Computed values

Crystal & Symmetry & System & Theory & Remark & Result & observed \\
\hline
YScO$_2$Se & No. 11 & fluorine substituting for oxygen, atomic position 2e: 0.97, 0.25, 0.1 & r2SCAN with HSE06 band edges & further charges may be stable & number of unpaired spins in charge state +1 0.00; number of unpaired spins in charge state 0 1 & - \\
antimonselite (antimony triselenide) & - & (100) facet, Se termination above Sb, from the bulk band edges & HSE06 & - & E$_{vac}$ − E$_{VBM}$ 5.47 eV & ionisation energy = 5.13 eV (orthorhombic, Pbnm setting, (100) face, XPS valence band edge and secondary electron cut-off) \\
Ni$_2$Ga$_3$ & No. 164 & neutral nickel vacancy, Ni-rich chemical potentials & r2SCAN & - & unrelaxed formation energy E$_f$ 1.36 eV; change in total magnetization 0.0 μ_B & - \\
behierite (tantalum borate) & - & (112) facet, O termination above O and TaB, from the bulk band edges & HSE06 & - & E$_{vac}$ − E$_{VBM}$ 9.04 eV & - \\
trigonal magnesium bismuthide & - & bismuth vacancy & DD-RSH-CAM & further charges may be stable & trap level E$_t$ − E$_v$ (+/0) 0.18 eV; donor ionization energy (+/0) 0.00 eV & - \\
BaPdS$_2$ & No. 63 & sulfur self-interstitial & r2SCAN+rVV10 with HSE06 band edges & - & zero-phonon transition energy for electron capture by the q = +2 defect 0.85 eV; Franck-Condon shift d$_{FC}$ for capture of an electron by a center of charge +2 0.51 eV; mean phonon energy ħω for electron capture at q = +2 13 meV; lower bound on the Huang–Rhys factor S for electron capture in charge state +2 39.9; classical barrier height E$_b$ for radiationless electron capture at defect charge +2 0.06 eV & - \\
In$_2$AlN$_3$ & No. 36 & magnesium substituting for indium, host decomposition products as atomic reservoirs & r2SCAN with HSE06 band edges & further charges may be stable & defect formation energy of the 0 charge state for E$_F$ at the valence band edge 1.77 eV; defect formation energy of the -1 charge state for E$_F$ at the valence band edge 2.19 eV & - \\
Na2UTe2O10 & C2/m & (001) face, terminated by O over Te & r2SCAN & - & outward relaxation of surface O atoms relative to the slab center 0.62 Å & - \\
příbramite (copper antimony diselenide) & No. 62 & nitrogen substituting for selenium, Wyckoff 4c, x = 0.12, y = 0.25, z = 0.32, in the chemical potential limit that most favors the defect & r2SCAN+rVV10 with HSE06 band edges & - & defect formation energy of the 0 charge state for E$_F$ at the valence band edge 2.69 eV; defect formation energy of the -1 charge state for E$_F$ at the valence band edge 2.71 eV & - \\
SrTaF$_7$ & No. 11 & fluorine vacancy, atomic position 2e: 0.65, 0.25, 0.05 & r2SCAN with HSE06 band edges & further charges may be stable & trap level E$_t$ − E$_v$ (+/0) 6.43 eV; donor ionization energy (+/0) 1.42 eV & - \\
(001)-oriented FeNi surface & No. 12 & Ni termination above Fe & r2SCAN & - & outward relaxation of surface Ni atoms relative to the slab center -0.09 Å & - \\
calcium gallate (CaGa$_2$O$_4$) & No. 33 & gallium vacancy, at (0.15, 0.24, 0.35), Wyckoff 4a & HSE06 & - & trap level E$_t$ − E$_v$ (−/3−) 2.62 eV; trap depth E$_c$ − E$_t$ (−/3−) 2.25 eV & - \\
(001)-oriented Ca$_3$MgO$_4$ surface & No. 47 & a half layer of CaO termination above Ca & r2SCAN & - & E$_{surf}$ 1.21 J/m2 & - \\
YSc$_3$O$_6$ & No. 206 & yttrium-on-scandium antisite, under the most favorable growth conditions for the defect & r2SCAN with HSE06 band edges & - & defect formation energy of the 0 charge state for E$_F$ at the valence band edge 0.12 eV & - \\
Mg$_x$Zn$_{1-x}$SiN$_2$ (x = 0.875) & No. 33 & random-alloy phase & HSE06 & - & calculated band gap 5.39 eV & - \\
(10-11)-oriented CaIn$_2$As$_2$ surface & No. 166 & a half layer of Ca termination above As, from the bulk band edges & r2SCAN+rVV10 & - & E$_{vac}$ − E$_{CBM}$ 2.75 eV & - \\
TiAuGa2 & P4/mmm & (100) surface, ending in TiGa over AuGa & r2SCAN & - & vacuum work function 3.98 eV & - \\
(120)-oriented wurtz-stannite Ag$_2$CdSiS$_4$ surface & - & Ag termination above S, Cd (out of CdS), S (out of CdS) and S, from the bulk band edges & HSE06 & - & E$_{vac}$ − E$_{CBM}$ 3.81 eV & - \\
YZnAsO & No. 129 & carbon substituting for arsenic & DD-RSH-CAM & - & acceptor ionization energy (0/−) 0.00 eV; trap depth E$_c$ − E$_t$ (0/−) 1.86 eV & - \\
zinc oxide (ZnO) & - & molybdenum hopping between interstitial positions, net charge +4, unpaired electrons: 2 & HSE06 & In r2SCAN a form with the displaced host atom further from the guest, or the host further rearranged, lies up to 0.8 eV below the lowest compact form; this method missed its lab check & migration barrier in the (0 0 1) plane 1.13 eV & - \\
(01-12)-oriented huntite CaMg$_3$(CO$_3$)$_4$ surface & - & a half layer of O termination above MgC, a half layer of O and O, from the bulk band edges & r2SCAN & - & E$_{vac}$ − E$_{VBM}$ 6.65 eV & - \\
Sr$_2$Au & No. 12 & - & r2SCAN+rVV10 & - & cell volume per atom 37.5 Å³/atom & - \\
(010)-oriented Cu2ZnGeTe2S2 surface & Fmm2 & Cu2Te2-terminated, with ZnGeS2 beneath & r2SCAN & - & vacuum work function 5.11 eV & - \\
SrGa$_2$Sb$_2$O$_7$ & No. 155 & - & r2SCAN & - & formation enthalpy -2.01 eV per atom & - \\
antimony pentafluoride (SbF$_5$) & No. 15 & (100) facet, F termination above F and SbF, from the bulk band edges & r2SCAN+rVV10 & - & E$_{vac}$ − E$_{CBM}$ 6.22 eV & - \\
A15 V$_3$Au & No. 223 & neutral vanadium vacancy, V-rich chemical potentials & r2SCAN & - & formation enthalpy 2.23 eV & - \\
(001)-oriented Hf$_2$NiRuSb$_2$ surface & No. 122 & Ni (out of NiRu) termination above Hf$_2$Sb$_2$, from the bulk band edges & r2SCAN & - & E$_{vac}$ − E$_{VBM}$ 4.16 eV & - \\
(101)-oriented D022 titanium trialuminide surface & - & Al termination above Al and Ti & r2SCAN & - & vacuum work function 4.03 eV & - \\
niobium disulfide (NbS$_2$) & No. 160 & layer: kind 3 of 3 & r2SCAN+rVV10 & - & out-of-plane distance between a layer's outermost nuclei 3.05 Å; layer-to-layer distance in the crystal 6.01 Å; minimum interatomic separation between neighbouring layers 3.46 Å & - \\
MgBe$_2$S$_3$ & No. 9 & lithium substituting for magnesium & r2SCAN with HSE06 band edges & - & free-to-bound emission linewidth at 300 K (electron capture in charge state 0) 0.44 eV & - \\
Sn$_7$GeO$_{16}$ & No. 71 & oxygen self-interstitial, under the most favorable growth conditions for the defect & r2SCAN with HSE06 band edges & further charges may be stable & defect formation energy of the 0 charge state for E$_F$ at the valence band edge 3.48 eV; defect formation energy of the -1 charge state for E$_F$ at the valence band edge 6.78 eV; defect formation energy of the -2 charge state for E$_F$ at the valence band edge 9.65 eV & - \\
gallium arsenide (GaAs) & - & silicon substituting for gallium neighboring silicon substituting for gallium & HSE06 & - & spin magnetic moment in the +2 charge state 0 μ_B & - \\